{"formula": "tetragonal LaOCl", "sg": "P4/nmm", "xc": "GW (G0W0@PBEsol)", "computed band gap [eV]": 6.89}
{"formula": "zinc-blende GaN", "sg": "F4̄3m", "experiment": "band gap 3.3 eV (zincblende, low temperature)", "xc": "GW (G0W0@PBE)", "computed band gap [eV]": 2.42}
{"formula": "Heusler MgNi₂In", "xc": "optB88-vdW", "computed band gap [eV]": 0.00}
{"formula": "NaLaZr₂O₆", "sg": "P4/mmm", "xc": "r²SCAN", "computed band gap [eV]": 3.71}
{"formula": "Nb₃WO₈", "sg": "Immm", "case": "-1.5% strain applied along the [010] axis", "xc": "GGA-PBEsol", "computed band gap [eV]": 0.00}
{"formula": "TiGeO₄", "sg": "Cmmm", "case": "using the SiGeO₄ cell parameters", "xc": "HSEsol", "computed band gap [eV]": 3.17}
{"formula": "ScCuS₂", "sg": "P3m1", "case": "-1.6% strain applied along the [0001] axis", "experiment": "unstrained ScCuS2 (P3m1): band gap 2.05 eV (powder, diffuse reflection spectroscopy)", "xc": "GW (G0W0@LDA)", "computed band gap [eV]": 1.85}
{"formula": "TaNb₂AsO₁₀", "sg": "Pm", "case": "-2% strain applied along the [010] axis", "xc": "LDA", "remark": "doubtful: the gap is so narrow that the bands may be crossed or inverted", "computed band gap [eV]": 0.10}